[MS2] NbCrAlC [P-6m2], +1.6% biaxial strain in the (11-20) plane: DOS near EF (about ±0.2 eV) = 0.576 states/eV per atom
[PBEsol] Zn4TeO7 [F-43m] (remark: doubtful): DOS near EF (about ±0.4 eV) = 0.048 states/eV per atom
[WC] Ru (remark: doubtful): DOS near EF (about ±0.2 eV) = 0.785 states/eV per atom
[PBEsol] ordered Ga0.6Al0.4P [R3m]: volumetric mass density = 3.427 g cm⁻³, nearest-neighbor distance averaged over all atoms = 2.359 Å, a = 3.855 Å, c lattice constant = 47.21 Å, mean distance between the phosphorus site and the 4 closest atoms = 2.361 Å
[r²SCAN] V3CrO6 [C2]: magnetic moment = 0.00 μ_B/atom
[LDA] KMgSb [P4/nmm], (001) plane strained biaxially by -4.5%: lowest q = 0 optical phonon frequency ν_opt (minus sign if imaginary) = 77.20 1/cm, one-third of the trace of the high-frequency dielectric tensor = 7.845, directionally averaged long-wavelength refractive index = 2.801
[r²SCAN] α′-Ag3In [Pm-3m]: atomic volume = 18.4 Å³/atom [expt.: volume = 17.79 Å³/atom (diffraction)]
[WC] NaAg2 [Fd-3m], under 2.5 GPa: DOS near EF (about ±0.2 eV) = 0.267 states/eV per atom
[PET-OMAD-S+D3(BJ) (machine-learned potential)] ordered CdS0.6Se0.4 [R3m], +2% (0001) biaxial strain, out-of-plane dimension fixed (remark: without LO-TO splitting): highest phonon wavenumber at q = 0 (without LO–TO splitting) = 286 1/cm
[PBE] rock-salt AlP [Fm-3m]: volumetric mass density = 2.944 g cm⁻³, nearest-neighbor distance averaged over all atoms = 2.538 Å, a = 5.076 Å, minimum Al–neighbor distance d_min = 2.538 Å [expt.: AlP (F-43m): density = 2.42 g/cm³]
[PBEsol] YRe2SiC [Cmcm] (remark: doubtful: it includes the strain energy of another functional's geometry): E_form = -0.50 eV/atom
[PBE] TiV4CuBi2 [I4/mcm]: a = 10.49 Å, c lattice constant = 4.951 Å
[HSE06@PBE] ordered ZnSn0.5Si0.5O3 [R3], (11-20) plane strained biaxially by +2%: calculated band-gap energy = 3.70 eV
[AM05] RuSi2 [Fm-3m]: atomic volume = 14.9 Å³/atom
[PBEsol] ordered In0.5Ga0.5N [Cm]: a = 22.64 Å, unit cell dimension b = 3.349 Å, c lattice constant = 5.833 Å, volumetric mass density = 6.606 g cm⁻³, nearest-neighbor distance averaged over all atoms = 2.002 Å, conventional-cell β = 104.9 °
[PBE] PbGe5 [C2/m]: DOS near EF (about ±0.4 eV) = 0.217 states/eV per atom
[r²SCAN] RbK2Mn3F9 [P63/mmc]: largest local spin magnetic moment μ_spin = 4.590 Bohr magnetons
[PBE] TaW3N4 [P-3m1]: volumetric mass density = 15.72 g cm⁻³, nearest-neighbor distance averaged over all atoms = 2.183 Å, a = 2.869 Å, c lattice constant = 11.69 Å, mean distance between the tungsten site and the 6 closest atoms = 2.186 Å
[MACE-MPA-0 (machine-learned potential)] ordered Ti0.5Hf0.5Si2 [F222]: E_form = -0.49 eV/atom
[PBE+D3(BJ)] Cs [Im-3m]: stiffness matrix element C44 = 1.61 GPa, isotropic Poisson ratio (VRH) = 0.343 [expt.: C44 = 1.5 GPa (bcc, 298 K), Poisson's ratio = 0.295 (bcc, 298 K)]
[rVV10] GeBi2S2Te2 [R3m], at 0.5 GPa: volume change = -1.299 %
[PW91] LuIn2Si [P4/mmm] (remark: doubtful): DOS near EF (about ±0.2 eV) = 0.399 states/eV per atom
[PBE] VS2 [P-3m1] (remark: doubtful: it includes the strain energy of another functional's geometry): energy difference ΔE with respect to the Imma phase = -234.9 meV per atom
[r²SCAN] ordered Sn0.25Si0.25Ge0.5O2 [P-1], (001) plane strained biaxially by -0.5%: maximum first-shell bond length around silicon = 1.856 Å, (001) out-of-plane strain = 0.341 %